Sc₃CoAl₃Si₂ in P6̄2m was studied in GAM, where its volume equals 15.6 Å3/atom.
Within PET-OMat-S (machine-learned potential), Lu₂NiZnSi₂ in Pmm2 is found to have a volume of 17.9 Å3/atom.
Within LDA, BAlPSb in R3m is found to have a volume of 18.9 Å3/atom.
Within rVV10, HfGe3S2Se6 in Pm is found to have a volume of 23.9 Å3/atom.
Within HSE12s, LaCu2Zn2B in P4/mmm is found to have a volume of 16.3 Å3/atom.
Within HSE06+D3(BJ), Bi₃SbS₄Br₄ in P1 is found to have a volume of 26.2 Å3/atom.
Within GAM, Rb4SSe in P4/mmm (+1% biaxial strain in the (001) plane) is found to have a volume of 43.4 Å3/atom.
Within GFN1-xTB (tight binding), ordered Ga₀.₅Al₀.₅P₀.₂₅As₀.₇₅ in Fmm2 (+0.75% biaxial strain in the (001) plane) is found to have a volume of 22.6 Å3/atom.
Experimentally, unstrained Ge (Fd-3m) has a volume of 22.64 Å³/atom (298 K, diffraction). Within PET-OMat-S (machine-learned potential), 4H-Ge (-1.6% uniaxial strain along [11-20]) is found to have a volume of 23.7 Å3/atom.
When SnO2 (P42/mnm) is measured, the volume is 11.92 Å³/atom (diffraction). SnO₂ in C2/m was studied in PET-OMat-S+D3(BJ) (machine-learned potential), where its volume equals 14.4 Å3/atom.
Within PET-MAD-S 1.6 (machine-learned potential), Cs3HF2 in P-3m1 is found to have a volume of 28.5 Å3/atom.
Within LDA, ordered Ga₀.₄Al₀.₆Sb in I4̄m2 is found to have a volume of 28.4 Å3/atom.
Within optPBE-vdW, LaZrNi₂Ge₂ in P3̄m1 is found to have a volume of 18.8 Å3/atom.
Tl₂SeBr₆ in I4/m was studied in PET-OMat-S (machine-learned potential), where its volume equals 33.8 Å3/atom.
Within LDA, Ba₂SrSO₆ in Fm3̄m (at 1.5 GPa) is found to have a volume of 13.0 Å3/atom.
Within r2SCAN, Sr₆Bi₃I₂Br in C2/m is found to have a volume of 40.3 Å3/atom.
Within PBEsol, Nb₂NiSi₂ in P4/mbm is found to have a volume of 14.1 Å3/atom.
Within r2SCAN, KYSSe in R3m is found to have a volume of 27.4 Å3/atom.
Within SevenNet-l3i5 (machine-learned potential), ordered Cs₁.₅Rb₀.₅CuP in Pm (-1.2% biaxial strain in the (100) plane) (remark: doubtful: it relaxed to a cell whose proportions differ from the given one's by over 8%) is found to have a volume of 32.2 Å3/atom.
Within PBEsol, YCuSnS3 in Ama2 is found to have a volume of 20.7 Å3/atom.
Sn3Se4Te2 in P3m1 (at 1 GPa) was studied in r2SCAN+D3(BJ), where its volume equals 27.4 Å3/atom.
In₃GaAl₂Sb₆ in Pmm2 was studied in PBEsol, where its volume equals 31.7 Å3/atom.
Within HSE06+D3(BJ), Fe2Ta2TeSe5 in Pm (remark: not the ground state) is found to have a volume of 21.5 Å3/atom.
Sn2CGe in P63mc was studied in r2SCAN, where its volume equals 22.0 Å3/atom.
Experimentally, Pt3Sn (Pm-3m) has a volume of 16.00 Å³/atom (diffraction). Within r2SCAN, Pt₃Sn in P6₃/mmc is found to have a volume of 16.3 Å3/atom.
In the lab, unstrained BiInO3 (Pna21) shows a volume of 13.99 Å³/atom (diffraction). BiInO₃ in Pna2₁ (-1.2% biaxial strain in the (001) plane) was studied in r2SCAN, where its volume equals 14.1 Å3/atom.
Within rev-vdW-DF2, ordered Ba₀.₅Sr₀.₅Cd₂N₂ in C2/m is found to have a volume of 17.8 Å3/atom.
Fr₂CuAgTiS₄ in C222 (-1% uniaxial strain along [010]) was studied in SCAN+rVV10, where its volume equals 26.5 Å3/atom.
Experiment gives MoNi3 (Pmmn) a volume of 11.90 Å³/atom (diffraction). Within r2SCAN, D022 MoNi₃ is found to have a volume of 11.6 Å3/atom.
Within r2SCAN+D3(BJ)+SOC, La2TiNbGe2 in P-4m2 (+2% biaxial strain in the (001) plane) is found to have a volume of 23.3 Å3/atom.
Within PET-MAD-S 1.6+D3(BJ) (machine-learned potential), Ba₄AsSe₂Cl in P2/m is found to have a volume of 35.8 Å3/atom.
MnPdNi₄ in F4̄3m was studied in MACE-MPA-0 (machine-learned potential), where its volume equals 12.6 Å3/atom.